Compound; Space group; Case; Theory; V/N [Å³/atom]; lab value
ordered ZnS₀.₂Se₀.₆Te₀.₂; No. 44; -1.5% isotropic strain within the (001) plane; GGA-PBEsol; 22.5; -
argutite (GeO₂); -; +1% isotropic strain within the (001) plane; revPBE+D3; 10.1; unstrained GeO2 (P42/mnm): volume = 9.26 Å³/atom (diffraction)
KCo2In9; P6/mmm; -1.5% biaxial strain in the (10-10) plane; GGA-PBEsol; 22.4; unstrained KCo2In9 (P6/mmm): volume = 23.63 Å³/atom (293 K, diffraction)
La2Ag4InGa; R-3m; -; GGA-PBE; 23.4; -
thortveitite (Sc₂Si₂O₇); No. 12; +1% isotropic strain within the (001) plane; rigid-ion Morse (force field); 11.8; unstrained Sc2Si2O7 (C2/m): volume = 11.47 Å³/atom (diffraction)
W2Mo2S7Se; P3m1; -0.5% biaxial strain in the (0001) plane; PBE+D3(BJ); 17.5; -
TiRh₃; No. 221; -; PET-OMat-S (machine-learned potential); 14.2; volume = 13.96 Å³/atom (diffraction)
RuCo; No. 6; +1.5% isotropic strain within the (001) plane; GGA-PBEsol; 12.2; -
Ge₄InBi₃Te₁₀; No. 6; -; r²SCAN; 33.2; -
BaCaTi2O6; P4/mmm; +1.5% biaxial strain in the (001) plane; GGA-PBEsol; 12.3; -
AuScHg2; Fm-3m; -; GGA-PBE; 20.4; -
CSi₂O₆; No. 21; at a pressure of 12 GPa; GGA-PBE; 11.0; -
Ca₃Ru₂O₇; No. 139; -; GGA-PBE; 12.5; -
WRu₂N₃; No. 187; -; PET-OMat-S (machine-learned potential); 10.6; -
SrTiO₃; No. 74; -; CHGNet 0.3.0 (machine-learned potential); 12.3; SrTiO3 (Pm-3m): volume = 11.85 Å³/atom (diffraction)
CdZnSnO₄; No. 26; at a pressure of 16 GPa; PW91; 11.2; -
Fe₉PtPd₂; No. 123; -0.5% isotropic strain within the (001) plane; GGA-PBEsol; 12.5; -
K₂Te₃; No. 62; +0.75% isotropic strain within the (001) plane; GGA-PBEsol; 36.4; unstrained K2Te3 (Pnma): volume = 38.32 Å³/atom (diffraction)
BaAgAs; No. 194; +3% isotropic strain within the (101̄0) plane; MACE-MPA-0 (machine-learned potential); 29.6; unstrained BaAgAs (P63/mmc): volume = 27.32 Å³/atom (diffraction)
Ta6CN2; P312; -; GGA-PBE; 13.6; -
V₂CN; No. 123; -; PET-MAD-S 1.6 (machine-learned potential); 8.8; -
ordered Mg₀.₂₅Cd₀.₇₅Se; No. 38; +3% strain applied along the [100] axis; revPBE; 30.2; -
GaAlP2; R3m; -1.5% uniaxial strain along [1-100]; GGA-PBE; 20.7; -
CaTi₂S₄; No. 10; -; PET-OMat-S (machine-learned potential); 20.2; -